rVV10 run on Au1 Ga1 S1 Se1 in C2 finished: volume = 26 Å³/atom
CHGNet 0.3.0 (machine-learned potential) run on Cd3 Se1 Te2 in P-3m1 finished: volume = 27 Å³/atom
Stillinger-Weber (force field) run on Hg4 Se3 Te1 in P-43m finished: volume = 29 Å³/atom
r2SCAN+SOC run on Sc1 Se1 Te1 in Cm finished: volume = 28 Å³/atom
r2SCAN meta-GGA run on tetragonal AgO finished: volume = 13 Å³/atom [lab value: volume = 13.31 Å³/atom (diffraction)]
r2SCAN meta-GGA run on Cl2 Cu1 K1 in I-42d, +0.75% isotropic strain within the (001) plane finished: volume = 24 Å³/atom
DFT (PBEsol) run on P1 Rh1 Se1 in P2_13, under an applied pressure of 10 GPa finished: volume = 15 Å³/atom
r2SCAN meta-GGA run on HfW3C2As2 in P3m1 finished: volume = 14 Å³/atom
r2SCAN meta-GGA run on Al1 O3 Ti1 in R-3, -0.5% isotropic strain within the (0001) plane finished: volume = 9 Å³/atom
SevenNet-l3i5+D3(BJ) (machine-learned potential) run on Ag1 Au1 S1 in P2_1/m, -1% isotropic strain within the (100) plane finished: volume = 22 Å³/atom
WC run on SbGaF6 in R-3 finished: volume = 14 Å³/atom
r2SCAN meta-GGA run on Br2 H4 Mg1 O2 in C2/m finished: volume = 16 Å³/atom